Calculated properties

* CsRb$_3$InHf$_2$ZrSbO$_{12}$ in P3m1: PBEsol mean atomic volume 14.4 Å3/atom
* AgMg$_{19}$Ge$_{20}$N$_{40}$ in P1: r2SCAN mean atomic volume 11.8 Å3/atom
* Y$_3$O$_4$ in P$\bar{3}$m1: r2SCAN+rVV10 mean atomic volume 17.2 Å3/atom
* SrCoAl$_4$ in P6/mmm: r2SCAN mean atomic volume 19.2 Å3/atom
* GeSiSb$_2$As$_2$ in Pnma: r2SCAN mean atomic volume 28.4 Å3/atom
* Sr2(CN2)F2 in P-3m1: r2SCAN+rVV10 mean atomic volume 16.6 Å3/atom
* CsBa$_2$LaPt$_2$Zn$_2$C$_{12}$ in P$\bar{3}$m1: r2SCAN+rVV10 mean atomic volume 16.1 Å3/atom
* Ti$_5$SiSb$_3$ in Cmcm: r2SCAN mean atomic volume 18.1 Å3/atom
* Na$_2$InGaGe$_4$N$_8$ in Pc: r2SCAN+rVV10 mean atomic volume 12.3 Å3/atom
* SrLaBiZnO$_6$ in P2$_1$: r2SCAN mean atomic volume 13.6 Å3/atom
* Ag$_{23}$GaBAs$_7$S$_{32}$ in Cm: r2SCANh mean atomic volume 22.0 Å3/atom
* Ba$_2$Sr$_2$O(O$_2$)$_3$ in P4/mmm: r2SCAN+rVV10 mean atomic volume 15.9 Å3/atom
* ScGe in Cmcm: r2SCAN mean atomic volume 19.1 Å3/atom
* ThPtSi in F$\bar{4}$3m, no spin: r2SCAN mean atomic volume 23.7 Å3/atom
* Pt$_3$GaGe$_5$ in P3m1: r2SCAN mean atomic volume 17.9 Å3/atom
* AlBF$_6$ in Fm$\bar{3}$m: r2SCAN mean atomic volume 9.8 Å3/atom
* La$_5$Ni$_2$Si$_3$ in P2$_1$/m: r2SCAN mean atomic volume 24.7 Å3/atom
* Pd$_4$Pb in R$\bar{3}$m: r2SCAN mean atomic volume 16.5 Å3/atom
* Rb$_3$Ti$_8$N$_{12}$ in P$\bar{3}$m1: r2SCAN mean atomic volume 13.0 Å3/atom
* Rb2O in P42/mnm: r2SCAN+rVV10 mean atomic volume 29.4 Å3/atom [experimental value: Rb2O (Fm-3m): volume 25.52 Å³/atom (diffraction)]
* PbCd2S3 in P-3m1: r2SCAN+rVV10 mean atomic volume 21.9 Å3/atom
* RbNa$_2$Ba$_2$H$_5$Br$_2$ in I4/mmm: r2SCAN mean atomic volume 22.1 Å3/atom
* CuHg$_8$Cd$_7$O$_{16}$ in C2/m: HSE06 mean atomic volume 16.2 Å3/atom
* B$_3$ON$_2$F in P1: r2SCAN+rVV10 mean atomic volume 9.8 Å3/atom